Compound	Space group	Case	Theory	Remark	Result	observed
AlB₃N₄	P3m1, No. 156	-2% equibiaxial strain in (112̄0)	GW (G₀W₀@PBE)	-	calculated smallest direct gap 6.701 eV	-
Hg₄Cr₂As₃I₃	Pm, No. 6	+0.75% equibiaxial strain in (100)	PET-OMat-S (machine-learned potential)	-	V/N 33.4 A^3/atom	-
c-HfO₂	-	under an applied pressure of 3 GPa	MS2	-	V/N 10.6 A^3/atom	HfO2 (Fm-3m) at ambient pressure: volume = 11.15 Å³/atom (diffraction)
YSc₄InN₆	Cm, No. 8	under uniaxial strain of -4.5% in the [010] direction, other dimensions fixed	GGA-PBEsol	-	calculated smallest direct gap 0.349 eV	-
cubic perovskite PbTiO₃	-	under an applied pressure of 12 GPa	GGA-PBEsol	-	V/N 11.4 A^3/atom	PbTiO3 (P4mm) at ambient pressure: volume = 12.62 Å³/atom (298 K, diffraction)
SrLaGaO₄	I4mm, No. 107	under uniaxial strain of +2% in the [110] direction, other dimensions fixed	GGA-PBEsol	-	softest optical mode frequency at q = 0 (negative if unstable) 74.51 cm-1; one-third of the trace of the high-frequency dielectric tensor 4.537; mean long-wavelength refractive index 2.130	unstrained SrLaGaO4 (tetragonal K2NiF4 type, I4/mmm): electronic permittivity = 4.05 (single crystal, along c, 10 K, far-infrared reflectance); unstrained SrLaGaO4 (alloy, I4/mmm): refractive index = 2.0189 (in the basal plane, ellipsometry at 488 nm)
Li₂HOI	Pnma, No. 62	-	WC	doubtful: it includes the strain energy of another functional's geometry	ΔEf -1.52 eV/atom	-
GaAl₃O₆	R3̄, No. 148	+2% equibiaxial strain in (0001)	GGA-PBE	-	calculated smallest direct gap 4.074 eV	GaAl3O6 (alloy, R-3c): band gap = 7.88 eV (film, XPS energy-loss onset)
Sc2In3GaN6	Cm	+2.4% biaxial strain in the (001) plane	GGA-PBEsol	-	maximum distance from N to its first-shell neighbors 2.457 Å; (001) out-of-plane strain -1.860 %	-
antiperovskite Cr₃PtN	-	+3.6% (111) biaxial strain, out-of-plane dimension fixed	GGA-PBE	-	nearest-neighbor distance averaged over all atoms 2.122 Å; minimum first-shell distance around N 1.965 Å; maximum distance from N to its first-shell neighbors 1.965 Å	-
In₃GaSe₃S	P3m1, No. 156	+0.8% equibiaxial strain in (0001)	PBE+D3(BJ)	-	(0001) out-of-plane strain -0.502 %	-
Ba₂OsGaO₆	Fm3̄m, No. 225	-	GGA-PBEsol	not the ground state	V/N 12.6 A^3/atom	-
CdI2-type MgI₂	-	-	PBE+D3(BJ)	-	lattice parameter a 4.123 Å; c 6.830 Å; volumetric mass density 4.593 g/cm^3; nearest-neighbor distance averaged over all atoms 2.912 Å	a = 4.14, c = 6.9 Å (CdI2 type), density = 4.43 g/cm³ (298 K)
orthorhombic BaPbO₃	-	+2.4% (001) biaxial strain, out-of-plane dimension fixed	GGA-PBEsol	-	E(ε) − E(0) 12.89 meV/atom; average in-plane stress (tensile positive) 5.115 GPa	-
YPtSb	F4̄3m, No. 216	-1% equibiaxial strain in (001)	LDA	doubtful: the gap is so narrow that the bands may be inverted	hole eff. mass (directional harmonic avg.) 0.086 m_0	-
WMoAl4	F222	-	GGA-PBE	-	calculated energy gap 0.00 eV	-
Pd₃Ni₃GeSi₂	P6̄, No. 174	-	r²SCAN	-	calculated energy gap 0.00 eV	-
ScMn6Sn6	P6/mmm	-	r²SCAN	-	calculated energy gap 0.00 eV	-
Nb3AlC2	P63/mmc	-	GGA-PBEsol	-	volumetric mass density 6.926 g/cm^3; nearest-neighbor distance averaged over all atoms 2.287 Å; lattice parameter a 3.095 Å; c 19.05 Å; mean first-shell distance at the Nb site 2.190 Å	-
HfSi₂N₄	Imma, No. 74	-	GFN1-xTB (tight binding)	-	V/N 9.9 A^3/atom	-
WO₃	Pm3̄m, No. 221	-	r²SCAN	doubtful	relative energy vs. the P21/c polymorph 44.88 meV/atom	-
Al₄PSb₃	Pmm2, No. 25	+2% equibiaxial strain in (001)	PBE+D3	-	V/N 27.7 A^3/atom	-
HfZrTi2N4	C2/m	-	GGA-PBEsol	-	V/N 10.5 A^3/atom	-
SnSiC₂	R3m, No. 160	+1.6% equibiaxial strain in (0001)	PET-OMAD-S (machine-learned potential)	-	softest optical mode frequency at q = 0 (negative if unstable) 167.2 cm-1	-